## Hf2Zr3CN4 in R-3m
r2SCAN results
unit cell dimension a: 3.241 Å
c-axis length: 39.68 Å
density: 9.641 g/cc
mean NN distance: 2.285 Å
shortest N–X distance (X in the first shell): 2.282 Å
maximum first-shell bond length around nitrogen: 2.306 Å

## 8H-zinc sulfide, +1.5% [0001] uniaxial strain
PBE results
unit cell dimension a: 3.835 Å
c-axis length: 25.54 Å
density: 3.979 g/cc
mean NN distance: 2.360 Å
shortest S–X distance (X in the first shell): 2.360 Å
maximum first-shell bond length around sulfur: 2.378 Å
measured: unstrained ZnS (8H, P63mc): a = 3.82, c = 24.96 Å; unstrained ZnS (phase not stated): density 4.09 g/cm³ (298 K, CVD)

## Cr2AlB2 MAB phase, biaxial ε∥ = +1%, (100) plane
PBEsol results
unit cell dimension a: 2.890 Å
unit-cell parameter b: 11.09 Å
c-axis length: 2.930 Å
density: 5.398 g/cc
mean NN distance: 2.016 Å
shortest Cr–X distance (X in the first shell): 2.151 Å
measured: Cr2AlB2 (Cmmm): a = 2.939, b = 11.06, c = 2.971 Å (powder X-ray diffraction, on the paper's own axes)

## CdTe (cadmium telluride)
PBE results
unit cell dimension a: 6.619 Å
density: 5.497 g/cc
mean NN distance: 2.866 Å
minimum distance from Cd to any other atom: 2.866 Å
measured: a = 6.477 Å, density 5.857 g/cm³ (cubic, 298 K, X-ray cell volume)

## α-Si3N4 in P31c, +0.5% biaxial strain in the (0001) plane
PBEsol results
unit cell dimension a: 7.813 Å
c-axis length: 5.619 Å
density: 3.137 g/cc
mean NN distance: 1.735 Å
shortest N–X distance (X in the first shell): 1.729 Å
maximum first-shell bond length around nitrogen: 1.756 Å
measured: unstrained Si3N4 (α, P31c): a = 7.748, c = 5.618 Å (298 K), density 3.19 g/cm³ (powder, X-ray density, X-ray diffraction)

## WMo in Pmmm, biaxial ε∥ = -4.5%, (100) plane
PBEsol results
unit cell dimension a: 3.270 Å
unit-cell parameter b: 4.246 Å
c-axis length: 8.497 Å
density: 15.75 g/cc
mean NN distance: 2.678 Å
shortest W–X distance (X in the first shell): 2.677 Å

## In2AlAsSb2 in P3m1, biaxial ε∥ = +1%, (0001) plane
r2SCAN results
unit cell dimension a: 4.488 Å
c-axis length: 10.83 Å
density: 5.054 g/cc
mean NN distance: 2.676 Å
shortest Al–X distance (X in the first shell): 2.669 Å
maximum first-shell bond length around aluminum: 2.720 Å

## Mg2ZnCl6, 2D slab
PBE results
unit cell dimension a: 3.639 Å
unit-cell parameter b: 18.89 Å
mean NN distance: 2.503 Å
vertical distance between the top and bottom atoms: 2.764 Å

## wolframite-type ScNbO4 in P2/c, +1% biaxial strain in the (001) plane
r2SCAN results
unit cell dimension a: 4.876 Å
unit-cell parameter b: 5.751 Å
c-axis length: 5.057 Å
density: 4.727 g/cc
mean NN distance: 1.946 Å
shortest O–X distance (X in the first shell): 1.886 Å

## Ge3SeTe2 in C2/m
r2SCAN results
unit cell dimension a: 7.166 Å
unit-cell parameter b: 12.43 Å
c-axis length: 7.164 Å
density: 6.099 g/cc
mean NN distance: 2.883 Å
angle between the a and c axes of the conventional cell: 109.5 °

## Ba2PbHf3O9 in P4/mmm, pressurized to 4 GPa
PBE results
unit cell dimension a: 4.148 Å
c-axis length: 12.44 Å
density: 9.013 g/cc
mean NN distance: 2.241 Å
average nearest-neighbor distance at the 12-coordinate Ba site: 2.935 Å

## Cu2WS2Se2 in Fmm2, pressurized to 2 GPa
PBE+D3(BJ) results
unit cell dimension a: 7.570 Å
unit-cell parameter b: 7.731 Å
c-axis length: 9.771 Å
density: 6.191 g/cc
mean NN distance: 2.291 Å
shortest Se–X distance (X in the first shell): 2.369 Å

## ScPb2SbO6 in Fm-3m, biaxial ε∥ = -1%, (111) plane
PBE results
remark: doubtful: the cells may differ in a second way, such as a distortion that only some of them made, so their differences needn't come from the stated change
unit cell dimension a: 8.181 Å
density: 8.219 g/cc
mean NN distance: 2.150 Å
shortest Sb–X distance (X in the first shell): 2.000 Å
maximum first-shell bond length around antimony: 2.000 Å
lattice strain perpendicular to the (111) planes: 1.585 %
measured: unstrained ScPb2SbO6 (double perovskite, Fm-3m): a = 8.105 Å

## K2NiSi2O6 in Fdd2
PBE+U results
unit cell dimension a: 7.628 Å
unit-cell parameter b: 24.02 Å
c-axis length: 7.302 Å

## Cd4Zn2S3Se3 in P-3m1
r2SCAN results
unit cell dimension a: 3.841 Å
c-axis length: 19.03 Å
density: 6.240 g/cc
mean NN distance: 2.709 Å

## Sn3S5Se in P3m1
PBE+D3(BJ) results
unit cell dimension a: 3.696 Å
c-axis length: 17.51 Å
density: 4.773 g/cc
mean NN distance: 2.602 Å
shortest Sn–X distance (X in the first shell): 2.589 Å
maximum first-shell bond length around tin: 2.687 Å

## Pb3GeSe4, sheet
PBE results
unit cell dimension a: 7.395 Å
mean NN distance: 2.799 Å
vertical distance between the top and bottom atoms: 2.529 Å

## Sc3BSn in Pm-3m
PBEsol results
unit cell dimension a: 4.600 Å
density: 4.510 g/cc
mean NN distance: 2.491 Å
shortest B–X distance (X in the first shell): 2.300 Å
maximum first-shell bond length around boron: 2.300 Å
measured: a = 4.571 Å (diffraction)

## Ba2SnTiO6 in Pmm2, pressurized to 3 GPa
PBE results
unit cell dimension a: 4.073 Å
unit-cell parameter b: 8.096 Å
c-axis length: 4.133 Å
density: 6.545 g/cc
mean NN distance: 2.138 Å
average nearest-neighbor distance at the 6-coordinate Sn site: 2.067 Å

## MgGePSb in R3m
PBE results
unit cell dimension a: 4.158 Å
c-axis length: 22.05 Å
density: 3.767 g/cc
mean NN distance: 2.560 Å

## NbCr2RuCN in Pm, biaxial ε∥ = -1%, (001) plane
PBE results
unit cell dimension a: 6.056 Å
unit-cell parameter b: 3.052 Å
c-axis length: 7.159 Å
density: 8.133 g/cc
mean NN distance: 1.977 Å
shortest Cr–X distance (X in the first shell): 1.829 Å

## Hg3S2Se in C2, biaxial ε∥ = +1%, (001) plane
PBE+D3(BJ) results
unit cell dimension a: 7.353 Å
unit-cell parameter b: 4.272 Å
c-axis length: 19.05 Å
density: 8.267 g/cc
mean NN distance: 2.425 Å
shortest S–X distance (X in the first shell): 2.392 Å

## Dy4NiCd in F-43m
PBE results
unit cell dimension a: 13.46 Å
measured: a = 13.432 Å (Guinier powder X-ray diffraction)

## ScAlN2 in R3m, biaxial ε∥ = +0.75%, (10-10) plane
PBEsol results
unit cell dimension a: 3.240 Å
c-axis length: 16.30 Å
density: 3.337 g/cc
mean NN distance: 1.953 Å
shortest N–X distance (X in the first shell): 1.905 Å
maximum first-shell bond length around nitrogen: 2.135 Å

## NbNiP in Pnma
PBE results
unit cell dimension a: 6.141 Å
unit-cell parameter b: 3.602 Å
c-axis length: 7.114 Å

## CoRh2CuAl8 in Cmmm
PBE results
unit cell dimension a: 5.457 Å
unit-cell parameter b: 8.501 Å
c-axis length: 8.476 Å
density: 4.596 g/cc
mean NN distance: 2.500 Å
shortest Al–X distance (X in the first shell): 2.469 Å

## Pb3TiZr2O9 in Cmmm, pressurized to 6 GPa
r2SCAN results
unit cell dimension a: 5.735 Å
unit-cell parameter b: 17.28 Å
c-axis length: 4.029 Å
density: 8.283 g/cc
mean NN distance: 2.102 Å
shortest O–X distance (X in the first shell): 1.929 Å

## InGaSe2 in R3m, biaxial ε∥ = +1%, (0001) plane
PBE+D3(BJ) results
unit cell dimension a: 3.935 Å
c-axis length: 24.21 Å
density: 5.254 g/cc
mean NN distance: 2.580 Å
shortest Se–X distance (X in the first shell): 2.528 Å
maximum first-shell bond length around selenium: 2.639 Å

## SnC (tin carbide) in P63mc, +3% [1-100] uniaxial strain
PBEsol results
unit cell dimension a: 3.625 Å
c-axis length: 11.56 Å
density: 6.726 g/cc
mean NN distance: 2.182 Å
shortest Sn–X distance (X in the first shell): 2.180 Å
maximum first-shell bond length around tin: 2.205 Å

## TiFe3O6 in R3
PBEsol results
unit cell dimension a: 4.919 Å
c-axis length: 13.84 Å
density: 5.351 g/cc
mean NN distance: 1.921 Å

## RuCo2NiSi8 in Cmmm, pressurized to 5 GPa
PBEsol results
unit cell dimension a: 7.534 Å
unit-cell parameter b: 10.89 Å
c-axis length: 3.753 Å
density: 5.419 g/cc
mean NN distance: 2.292 Å
shortest Si–X distance (X in the first shell): 2.261 Å

## CsRbPtCl6 in F-43m, pressurized to 4 GPa
PBEsol results
unit cell dimension a: 9.479 Å
density: 4.883 g/cc
mean NN distance: 2.541 Å
shortest Cs–X distance (X in the first shell): 3.352 Å
maximum first-shell bond length around cesium: 3.352 Å
relative volume change: -16.09 %